rhombohedral ordered Mg0.5Cd0.5O (space group R-3m, rhombohedral) | SevenNet-l3i5 (machine-learned potential) | formation energy from the elements -1.8 eV/atom
tetragonal In2SSe2 (space group I41md, tetragonal) | HSE06 | calculated Eg 2.3 eV
rhombohedral YGaH6 (space group R-3m, rhombohedral), (0001) biaxial strain, ε = +2% | LDA | D(E) averaged from about 0.2 eV below to about 0.2 eV above EF 0.101 states/eV per atom
tetragonal AgAlTe2 (silver aluminum ditelluride) (space group P-4m2, tetragonal) | HSE06 | calculated minimum vertical band gap 1.434 eV; vs expt.: AgAlTe2 (I-42d): band gap = 2.27 eV (300 K, room-temperature measurement quoted from Tell et al.)
orthorhombic Li3TaSe2Te2 (space group Cmm2, orthorhombic) | MACE-MPA-0 (machine-learned potential) | lowest optical-branch frequency at the BZ center (negative for an imaginary mode) 44.23 1/cm
tetragonal HfAu2 (space group I4/mmm, tetragonal) | PBEsol | basal-plane ρλ 19.86 10⁻¹⁶ Ω m² | product of resistivity and electron mean free path along the c direction 30.95 10⁻¹⁶ Ω m²
orthorhombic InGa2NAs2 (space group Imm2, orthorhombic) | HSE06 | formation energy from the elements -0.1 eV/atom
rhombohedral ordered Ga0.5Al0.5P (space group R3m, rhombohedral) | PBEsol (remark: without LO-TO splitting) | highest optical phonon frequency at Γ 437 1/cm